PET-MAD-S 1.6 (machine-learned potential) predicts that ScTiH4 [R-3m] has a lowest optical phonon at the zone centre (negative if imaginary) of 215.0 cm⁻¹.
Buckingham (force field) gives anatase titanium(IV) oxide (+1% axial strain in the [110] direction) an energy relative to the unstrained cell of 0.563 meV/atom and a uniaxial stress, positive in tension of 1.600 GPa.
SevenNet-0 (machine-learned potential) predicts that calcium metavanadate [Fm3̄m] has a volume of 11.8 Å³ per atom.
LDA gives NaSbTe₂ [R3̄m] (+2.4% axial strain in the [0001] direction) (remark: doubtful) a hole mass (harmonic mean over directions) of 0.607 m_e.
rev-vdW-DF2 gives Li4Mg [C2/m] a volume of 20.5 Å³ per atom.
CHGNet 0.3.0 (machine-learned potential) predicts that Cd₂Hf [Fd3̄m] has a bulk modulus of 136 GPa.
GFN1-xTB (tight binding) predicts that WMo2ReSe8 [Pmm2] (-1% biaxial strain in the (010) plane) (remark: doubtful: it relaxed to a cell whose proportions differ from the given one's by over 8%) has a volume of 19.0 Å³ per atom.
r2SCAN gives MgZn4CuO6 [P3m1] (on the lattice of MgZn4CdO6) a net moment of 0.08 μB per atom.
PBEsol predicts that SnHfSr₃O₇ [I4mm] has a density of 6.484 g/cm³, a mean distance to the nearest neighbour of 2.166 Å, a lattice constant a of 4.083 Å, a lattice constant c of 20.64 Å and a mean distance from the Sn site to its 6 nearest neighbours of 2.042 Å.
r2SCAN predicts that Ga2PAs [P-4m2] has an energy of formation of -0.48 eV per atom.
PBE0@PBE gives AlB3N4 [Pmm2] (at 3 GPa) a calculated smallest direct gap of 4.645 eV.
PET-OMat-S (machine-learned potential) predicts that Zn4S3Se [Pm] (+0.75% uniaxial strain along [001]) has a volume of 21.1 Å³ per atom.
PBE predicts that KNO3 [R3m] (+1% uniaxial strain along [1-100]) has a volume of 16.6 Å³ per atom. In the lab, unstrained KNO3 (R3m) shows a volume of 15.53 Å³/atom (298 K, diffraction).
PBE gives Bi2O2Te [I4/mmm] (on the lattice of Bi2O2Se) a shear modulus (Hill average) of 47.06 GPa, a Young's modulus (Hill average) of 122.4 GPa, an elastic constant C11 of 170.4 GPa, an elastic constant C12 of 99.18 GPa, an elastic constant C13 of 69.49 GPa and an elastic constant C33 of 126.7 GPa.
PBE predicts that LuScO₃ [P3m1] (+1.2% equibiaxial strain in (0001)) has a strain normal to the (0001) plane of -1.373 %.
PBEsol predicts that Ag₂K₂SeTe [P4mm] has a volume of 27.0 Å³ per atom.